First-principles data

At the LDA level, Al$_4$SiC$_4$ (Pmmn) shows a ΔH$_f$ of -0.13 eV per atom.
At the r²SCAN level, Mg$_4$NiO$_5$ (C2/c) shows a ΔH$_f$ of -2.54 eV per atom.
At the r²SCANh level, Y$_4$Ta$_{12}$O$_{35}$Se (Cm) shows a ΔH$_f$ of -3.23 eV per atom.
At the r²SCAN+rVV10 level, MgZnP$_2$Se$_6$ (P2$_1$) shows a ΔH$_f$ of -0.55 eV per atom.
According to r²SCAN, Ba$_3$AgCdS$_3$F$_3$ (C222) has a ΔH$_f$ of -2.55 eV per atom.
According to r²SCAN+rVV10, K2SnS3 (P-1) has a ΔH$_f$ of -1.10 eV per atom.
At the r²SCAN level, AgMg$_6$AlSn$_8$(BO$_3$)$_{16}$ (R$\bar{3}$) shows a ΔH$_f$ of -2.43 eV per atom.
At the r²SCAN level, Na4UO5 (I4/m) shows a ΔH$_f$ of -2.53 eV per atom. Experiment gives it a formation enthalpy of -2457 kJ/mol, or -2.547 eV/atom (298.15 K, assessed value quoted from a thermodynamic review).